Simulation summary

Formula, Symmetry, System, Theory, Remark, Result, measured
ordered GaP₀.₆As₀.₄, "R3m, #160", "-4.5% uniaxial strain along [1-100], other dimensions held", GGA-PBE, -, effective mass of electrons 0.17 m₀, -
ordered Mg₀.₇₅Zn₀.₂₅O, "Cmmm, #65", -, GGA-PBEsol, -, Hill shear modulus 107.0 GPa; Young's modulus (Voigt–Reuss–Hill average) 264.5 GPa; energy relative to the Pm3̄m phase 1.52 meV per atom, -
InGa2Bi3, P3m1, -1.6% biaxial strain in the (0001) plane, GGA-PBE, -, volume per atom 34.8 Å3/atom, -
HfTa₂Mo₂C₅, "C2/m, #12", +4.5% shear strain between [100] and [010], GGA-PBE, -, nearest-neighbor distance averaged over all atoms 2.166 Å; distance from molybdenum to the closest atom in its first coordination shell 2.145 Å; maximum distance from Mo to its first-shell neighbors 2.350 Å, -
VCl2, C2/m, +1.5% shear strain between [010] and [001], PBE+D3(BJ), "doubtful: the k-points may have missed a band edge, or a crossing of bands", calculated energy band gap 1.33 eV, -
hexagonal-diamond germanium, "P6₃/mmc, #194", -, r2SCAN meta-GGA, without LO-TO splitting, highest phonon wavenumber at q = 0 (without LO–TO splitting) 299 cm^-1, "highest zone-centre phonon = 299 cm⁻¹ (4-layer polytype, powder, Raman)"
ordered Hf₀.₅Ti₀.₅O₂, "I4̄m2, #119", at 10 GPa, PBE+U, -, volume per atom 12.5 Å3/atom, -
Cu3Au-type TaIr₃, -, -, WC, -, calculated energy band gap 0.00 eV, -